Simulation summary

crystal	symmetry	case	method	remark	volume [Å³/atom]	lab value
hexagonal AlIn₅N₆	P-6m2	-	PBE+D3(BJ)	-	15.4	-
cubic La	Fm-3m	at 8 GPa	DFT-PBE	doubtful	29.8	La (P63/mmc) at ambient pressure: volume 37.42 Å³/atom (diffraction)
orthorhombic MoO₈P₂	Pnnm	-	DFT-PBE	-	13.9	-
Ga5InAs6	P3m1	-	rev-vdW-DF2	-	24.3	-
tetragonal CdInSeTe	P4/mmm	-	CHGNet 0.3.0 (machine-learned potential)	-	28.1	-
cubic Ir₃Pd	Pm-3m	-	PET-OMat-S (machine-learned potential)	-	14.7	-
hexagonal Mo₃S₈Sn	P-6m2	-	PBE+D3(BJ)	-	18.3	-
Ta3AlC2	P63/mmc	+2% uniaxial strain along [1-100]	DFT-PBE	-	13.5	unstrained Ta3AlC2 (P63/mmc): volume 13.18 Å³/atom (293 K, diffraction)